## Al2Zr2O7 [C2/m]
DFT-PBEsol results
formation energy: -3.11 eV per atom

## ordered In0.5Ga0.5S [P-3m1]
PBE+D3(BJ) results
remark: doubtful
mean electronic relative permittivity: 6.821
long-wavelength refractive index (mean over directions): 2.612

## Cd2PbSnS4 [Cmmm]
DFT-PBEsol results
formation energy: -0.49 eV per atom

## TiNbMo2 [P2/m]
PET-OMAD-S (machine-learned potential) results
volume: 15.8 Å³ per atom

## HfSi5Ge6 [C2]
DFT-PBE results
volume: 23.4 Å³ per atom

## IrCoSi2 [P21], +2% uniaxial deformation along [100], cell otherwise fixed
DFT-PBEsol results
energy relative to the unstrained cell: 4.986 meV/atom
uniaxial stress, positive in tension: 6.571 GPa

## TiOTe [P3m1]
DFT-PBE results
volume: 20.5 Å³ per atom

## SnAsSe3, isolated sheet, ε_yy = +4.8%, other strain components zero, y in-plane and ⊥ shortest lattice vector
DFT-r2SCAN results
electron affinity: 4.75 eV

## calcite LuBO3 [R-3c], +1% isotropic strain within the (0001) plane
DFT-r2SCAN results
volume: 11.4 Å³ per atom
measured: unstrained LuBO3 (R-3c): volume = 11.31 Å³/atom (diffraction)

## VSiC2 [P63mc]
PET-OMat-S (machine-learned potential) results
remark: without LO-TO splitting
highest zone-center phonon frequency: 753 cm⁻¹

## h-BN [P63/mmc], -0.8% uniaxial strain along [11-20]
rev-vdW-DF2 results
lattice constant c: 6.545 Å
density: 2.323 g/cm³
mean distance to the nearest neighbour: 1.443 Å
shortest distance from B to its first shell of neighbours: 1.443 Å
longest distance from B to its first shell of neighbours: 1.449 Å
mean transverse strain: 0.068 %
measured: unstrained BN (hexagonal (layered), P63/mmc): a = 2.504, c = 6.661 Å; unstrained BN (layered, graphite-like, P63/mmc): density = 2.25 g/cm³

## L10-ordered PtFe
DFT-PBEsol results
remark: not the ground state
lattice constant a: 2.701 Å
lattice constant c: 3.651 Å
density: 15.65 g/cm³
mean distance to the nearest neighbour: 2.642 Å
shortest distance from Fe to its first shell of neighbours: 2.642 Å
longest distance from Fe to its first shell of neighbours: 2.701 Å
measured: a = 2.719, c = 3.722 Å (CuAu type (L1_0), primitive tetragonal cell, c/a = 1.369); PtFe (tetraferroplatinum, P4/mmm): density = 15.07 g/cm³

## Mn3SnN [R-3m], +2.4% isotropic strain within the (0001) plane
DFT-PBE results
volume: 13.1 Å³ per atom

## AlN [Fm-3m]
DFT-PBE results
shear modulus (Hill average): 216.0 GPa
Young's modulus (Hill average): 504.8 GPa
elastic constant C11: 428.4 GPa
elastic constant C12: 166.4 GPa
elastic constant C44: 302.1 GPa
measured: AlN (P63mc): shear modulus = 131 GPa (ceramic, average over several tests, plate impact tests), Young's modulus = 300 GPa (ceramic, 95% purity, zero open porosity)

## ordered Mg0.5Zn0.5Se [P3m1], ordering with P3m1 symmetry, 38% of pairs unlike
MACE-MPA-0+D3(BJ) (machine-learned potential) results
formation energy: -0.96 eV per atom

## Cd4S2TeSe [Pmm2], ordering with Pm symmetry, 62% of pairs unlike
DFT-r2SCAN results
volume: 28.5 Å³ per atom

## Sb2SeTe2, sheet
DFT-r2SCAN results
remark: doubtful
electron affinity: 4.72 eV

## KO3Br [R3m], +2.4% uniaxial deformation along [1-100], cell otherwise fixed
DFT-PBE results
energy relative to the unstrained cell: 0.646 meV/atom
uniaxial stress, positive in tension: 0.725 GPa

## ScBiMn2O6 [R3], +3.6% uniaxial deformation along [0001], cell otherwise fixed
DFT-PBEsol results
largest spin moment on one atom: 4.064 μB
energy relative to the unstrained cell: 7.016 meV/atom
uniaxial stress, positive in tension: 5.862 GPa

## InGaAlSb3 [Imm2]
DFT-PBEsol results
density: 5.189 g/cm³
mean distance to the nearest neighbour: 2.692 Å
lattice constant a: 4.430 Å
lattice constant b: 4.437 Å
lattice constant c: 18.78 Å
mean distance from the Sb site to its 4 nearest neighbours: 2.715 Å

## ordered Hf0.5Zr0.5N [P-6m2], -3% uniaxial deformation along [0001], cell otherwise fixed
DFT-r2SCAN results
calculated band gap: 0.00 eV

## In2AlSb3 [P3m1]
PET-MAD-S 1.6 (machine-learned potential) results
lowest optical phonon at the zone centre (negative if imaginary): 24.92 cm⁻¹

## 10H-SiC [P3m1]
PBEsol0 results
calculated smallest direct gap: 4.824 eV
measured: SiC (cubic, F-43m): smallest direct gap = 6.0 eV (300 K)

## HfZrTa2S8 [P2/m], uniaxial [010] strain of -3%
PBE+D3(BJ) results
volume: 19.4 Å³ per atom